Calculated properties

DFT (PBEsol) run on ordered Mg0.25Zn0.75S in Pm, #6, -2.4% uniaxial strain along [010] finished: longest S bond length in the first coordination shell = 2.438 angstrom, mean transverse strain ε_trans = 0.723 %
MACE-MPA-0+D3(BJ) (machine-learned potential) run on InGa3TeSe3 in P3m1, #156, at 6 GPa (remark: without LO-TO splitting) finished: ω_max(Γ) = 312 cm-1
DFT (PBE) run on GaAlBN3 in P3m1, at 3 GPa finished: volume per atom = 9 A^3/atom
DFT (PBE) run on tetragonal tungsten disilicide in I4/mmm, #139, -2.4% biaxial strain in the (001) plane (remark: without LO-TO splitting) finished: ω_max(Γ) = 437 cm-1 [expt.: WSi2 (I4/mmm): highest zone-centre phonon = 450 cm⁻¹ (film, Raman scattering)]
PET-OMat-S+D3(BJ) (machine-learned potential) run on silver tetrafluoroaurate in I4/mcm, #140, -2% biaxial strain in the (001) plane finished: total energy per atom referenced to zero strain = 2.074 meV atom⁻¹, average of the two in-plane principal stresses (tension taken as positive) = -1.118 GPa
GLLB-SC run on HfZrTi2O8 in Cm, #8 (remark: doubtful) finished: directionally averaged hole effective mass (harmonic mean) = 6.069 m₀
DFT (PBE) run on ordered GaTe0.5Se0.5, two-dimensional (2D) nanosheet, +2% uniaxial strain along a shortest lattice vector, other dimensions held (remark: doubtful) finished: ionization potential = 5.6 eV
PET-MAD-S 1.6 (machine-learned potential) run on CsRbCuInCl6 in F-43m, #216 finished: volume per atom = 26 A^3/atom
GLLB-SC run on InGaAl2P4 in P-42m, #111, -3.6% uniaxial strain along [001], other dimensions held finished: computed direct gap E_g,dir = 2.704 eV
PET-OMAD-S (machine-learned potential) run on ordered Ga0.5Al0.5As in Pmc21, #26 finished: relative energy E_rel (reference: Cm ordering) = 0.650 meV atom⁻¹
PET-OMAD-S (machine-learned potential) run on β-Ge3N4 in P63/m, -1.2% biaxial strain in the (0001) plane finished: total energy per atom referenced to zero strain = 4.517 meV atom⁻¹, average of the two in-plane principal stresses (tension taken as positive) = -4.919 GPa
PET-MAD-S 1.6 (machine-learned potential) run on aluminum niobate in Imm2, #44, +2% biaxial strain in the (001) plane finished: total energy per atom referenced to zero strain = 4.555 meV atom⁻¹, average of the two in-plane principal stresses (tension taken as positive) = 2.182 GPa
DFT-LDA run on AgNi5Sn2 in Pm, #6 finished: DOS near E_F (about ±0.2 eV) = 0.598 states/eV per atom
MACE-MPA-0 (machine-learned potential) run on ordered NbAs0.5P0.5 in Imm2, #44 finished: volume per atom = 16 A^3/atom
DFT (PBEsol) run on PbSnS2 in Fd-3m, #227 finished: relative energy E_rel (reference: R-3m ordering) = 0.002 meV atom⁻¹
rigid-ion Morse (force field) run on ordered Sn0.75Si0.25O2 in C2/m, #12, -0.5% biaxial strain in the (001) plane finished: volume per atom = 11 A^3/atom